{"compound": "Al1 F5 Ta1", "space_group": "Immm, orthorhombic", "system": "biaxially strained by +3% in the (001) plane", "method": "PBE+D3(BJ)", "lattice constant a [Å]": 3.492, "lattice constant b [Å]": 7.357, "lattice constant c [Å]": 7.769, "density [g/cm³]": 5.041, "mean distance to the nearest neighbour [Å]": 1.845, "shortest distance from Al to its first shell of neighbours [Å]": 1.746}
{"compound": "ordered Sn0.25Si0.75O2", "space_group": "C2, monoclinic", "method": "SevenNet-0 (machine-learned potential)", "lowest optical phonon at the zone centre (negative if imaginary) [cm⁻¹]": 67.19}
{"compound": "Fe1 La2 Rh2 Zn1", "space_group": "Pnma, orthorhombic", "method": "PBE", "net magnetic moment [μB/atom]": 0.0}
{"compound": "β-Sn", "system": "biaxially strained by +1.5% in the (001) plane", "method": "CHGNet 0.3.0 (machine-learned potential)", "energy relative to the unstrained cell [meV/atom]": 1.261, "mean in-plane stress, positive in tension [GPa]": 0.437}
{"compound": "zinc-blende InP", "space_group": "F-43m, cubic", "method": "GFN1-xTB (tight binding)", "shear modulus (Hill average) [GPa]": 26.09, "Young's modulus (Hill average) [GPa]": 69.38, "elastic constant C11 [GPa]": 91.37, "elastic constant C12 [GPa]": 56.15, "elastic constant C44 [GPa]": 33.96, "experimental value": "shear modulus = 34 GPa, Young's modulus = 89 GPa, C11 = 102.2 GPa (zinc-blende, single crystal, 298 K, average of three measurements, ultrasound velocity), C12 = 56.1 GPa, C44 = 46 GPa (single crystal, 298 K)"}
{"compound": "Al2 As1 In1 P2", "space_group": "Cm, monoclinic", "method": "PBE", "volume [Å³/atom]": 23}
{"compound": "Pb1 Si1 Sn2", "space_group": "R3m, rhombohedral", "method": "rev-vdW-DF2", "volume [Å³/atom]": 33}
{"compound": "Mn2 Se4 Zn1", "space_group": "Fd-3m, cubic", "system": "+0.5% axial strain in the [001] direction", "method": "PBEsol", "density [g/cm³]": 5.700, "mean distance to the nearest neighbour [Å]": 2.455, "shortest distance from Mn to its first shell of neighbours [Å]": 2.522, "longest distance from Mn to its first shell of neighbours [Å]": 2.529, "mean transverse strain [%]": -0.183}
{"compound": "Hf1 N3 Ti1 V1", "space_group": "C2, monoclinic", "method": "LDA (VWN)", "net magnetic moment [μB/atom]": 0.0}
{"compound": "N2 Ta1 V1", "space_group": "P-6, hexagonal", "system": "+0.75% axial strain in the [0001] direction", "method": "PBE", "lattice constant a [Å]": 5.086, "lattice constant c [Å]": 5.637, "density [g/cm³]": 10.25, "mean distance to the nearest neighbour [Å]": 2.048, "shortest distance from N to its first shell of neighbours [Å]": 2.021, "longest distance from N to its first shell of neighbours [Å]": 2.132}
{"compound": "Mo1 S1 Te1", "space_group": "R3m, rhombohedral", "method": "PBE+D3(BJ)", "volume [Å³/atom]": 20}
{"compound": "Sb2S3", "system": "sheet", "method": "PET-OMAD-S (machine-learned potential)", "mean in-plane Young's modulus of the sheet [N/m]": 50.96}
{"compound": "Co5 Ge6 Ru1 Zr1", "space_group": "Cmm2, orthorhombic", "system": "biaxially strained by +3% in the (010) plane", "method": "MACE-MPA-0 (machine-learned potential)", "energy relative to the unstrained cell [meV/atom]": 23.67, "mean in-plane stress, positive in tension [GPa]": 8.547}
{"compound": "NbMo2ReS8", "system": "sheet", "method": "HSE06", "ionization energy [eV]": 6.0}
{"compound": "Ge1 Mg1 N2", "space_group": "P3m1, trigonal", "method": "PBE", "volume [Å³/atom]": 12}
{"compound": "Si2 Ti1", "space_group": "Fm-3m, cubic", "method": "PBEsol", "volume [Å³/atom]": 17, "experimental value": "Si2 Ti1 (Fddd): volume = 14.14 Å³/atom (diffraction)"}
{"compound": "Bi3 Ga1 Sc2", "space_group": "P-6m2, hexagonal", "method": "PBE", "lattice constant a [Å]": 4.660, "lattice constant c [Å]": 9.207, "density [g/cm³]": 7.543, "mean distance to the nearest neighbour [Å]": 2.997, "shortest distance from Bi to its first shell of neighbours [Å]": 3.001, "longest distance from Bi to its first shell of neighbours [Å]": 3.219}
{"compound": "B5N2P3", "space_group": "Imm2", "system": "+3% biaxial strain in the (010) plane", "method": "PET-OMAD-S (machine-learned potential)", "energy relative to the unstrained cell [meV/atom]": 26.11, "mean in-plane stress, positive in tension [GPa]": 14.37}
{"compound": "HfO2", "space_group": "P42/nmc", "system": "+2% uniaxial strain along [001], other dimensions held", "method": "PET-OMat-S (machine-learned potential)", "energy relative to the unstrained cell [meV/atom]": 3.569, "uniaxial stress, positive in tension [GPa]": 4.832}
{"compound": "ordered GaP0.5As0.5", "space_group": "C2, monoclinic", "method": "PET-MAD-S 1.6 (machine-learned potential)", "lowest optical phonon at the zone centre (negative if imaginary) [cm⁻¹]": 79.65}
{"compound": "S5 Ta1 V1", "space_group": "I4mm, tetragonal", "method": "PBEsol", "volume [Å³/atom]": 31}
{"compound": "Mo1 Te4 V1", "space_group": "P-6m2, hexagonal", "method": "PBEsol", "net magnetic moment [μB/atom]": 0.1}
{"compound": "TaSi2C3", "space_group": "P3m1", "system": "+1.5% uniaxial strain along [0001]", "method": "PBEsol", "volume [Å³/atom]": 12}
{"compound": "Ga2 In2 S1 Se3", "space_group": "P3m1, trigonal", "method": "PBE+D3(BJ)", "remark": "doubtful", "mean electronic relative permittivity": 7.931}
{"compound": "corundum-type In2O3", "method": "PBE", "remark": "doubtful", "mean electronic relative permittivity": 5.309, "long-wavelength refractive index (mean over directions)": 2.304, "experimental value": "In2O3 (Ia-3): electronic permittivity = 4.08 (single crystal), refractive index = 1.95 (at 1250 nm)"}
{"compound": "TlSe-type KInS2", "method": "r2SCAN", "static dielectric constant": 8}
{"compound": "Al1 Se4 V1", "system": "2D sheet, biaxial in-plane strain ε = -0.75%", "method": "r2SCAN", "work function [eV]": 5.6}
{"compound": "Cu1 S2 Sb1", "space_group": "Pmn2_1, orthorhombic", "method": "PBE+D3(BJ)", "density of states within about 0.2 eV of the Fermi level [states/eV per atom]": 0.089}
{"compound": "ordered In0.5Ga0.5Se", "system": "2D sheet, biaxial in-plane strain ε = +2.25%", "method": "LDA", "theoretical band gap [eV]": 1.2}
{"compound": "Hf1 Se8 Sn2 Zr1", "system": "2D sheet", "method": "r2SCAN+rVV10", "ionization energy [eV]": 6.2}
{"compound": "ordered AlSe0.5S0.5", "space_group": "R3m, rhombohedral", "system": "at a pressure of 3 GPa", "method": "PBE+D3(BJ)", "hole mass (harmonic mean over directions) [m_e]": 0.421}
{"compound": "Pd1 S1 Se1", "space_group": "Pca2_1, orthorhombic", "method": "rev-vdW-DF2", "lattice constant a [Å]": 5.777, "lattice constant b [Å]": 5.686, "lattice constant c [Å]": 7.374, "density [g/cm³]": 5.963, "mean distance to the nearest neighbour [Å]": 2.301, "shortest distance from Se to its first shell of neighbours [Å]": 2.273}